Simulation summary

tetragonal MoRu₄Al₃ (No. 123)
functional: vdW-DF-cx
calculated band gap: 0.00 eV

GaSbO4 (P2/c)
functional: r²SCAN
calculated band gap: 2.21 eV

tetragonal FeCu₄S₄ (No. 121), +3% [001] uniaxial strain
functional: PBEsol+SOC
calculated band gap: 0.00 eV

rhombohedral Co₂PdSn₄ (No. 166), +0.75% isotropic strain within the (0001) plane
functional: HSE03
calculated band gap: 0.00 eV

MgSnO3 (Cmcm)
functional: HSE
calculated band gap: 3.64 eV
observed: MgSnO3 (phase not stated): optical gap = 3.38 eV (film, direct allowed, spray-deposited from 1:1 Mg:Sn solution, annealed at 500 C, Tauc plot)

rhombohedral Ag₃SbTe₃ (No. 161)
functional: LAK
calculated band gap: 0.87 eV

monoclinic AcAlTe₂ (No. 11)
functional: r²SCAN
calculated band gap: 1.18 eV

rhombohedral ScInN₂ (No. 166), +0.75% isotropic strain within the (0001) plane
functional: r²SCAN
calculated band gap: 1.49 eV

wulfenite (PbMoO₄), at 9 GPa
functional: HSE
calculated band gap: 3.06 eV

monoclinic K₂Ag₂ZrSe₄ (No. 12)
functional: LDA
calculated band gap: 0.00 eV

rhombohedral Ba₂BiTaO₆
functional: HISS
remark: doubtful: the cells may differ in a second way, such as a distortion that only some of them made, so their differences needn't come from the stated change
calculated band gap: 4.14 eV
observed: Ba2BiTaO6 (R-3): band gap = 3.2 eV (film, 40 nm, optical absorption)

rhombohedral Nb₂Fe₃Co (No. 166)
functional: AM05
calculated band gap: 0.00 eV

tetragonal Ag₄I₃Br (No. 121)
functional: HSE
calculated band gap: 2.46 eV

trigonal CaScCu₂Pb₂ (No. 164)
functional: HISS
calculated band gap: 0.00 eV

orthorhombic La₃CuGe₃ (No. 44), (001)-plane biaxial strain: -3%, cell clamped out of plane
functional: HISS
calculated band gap: 0.00 eV

orthorhombic PdSn₂ (No. 58)
functional: BEEF-vdW
calculated band gap: 0.00 eV
observed: PdSn2 (I41/acd): band gap = 0 eV (a metal, no gap)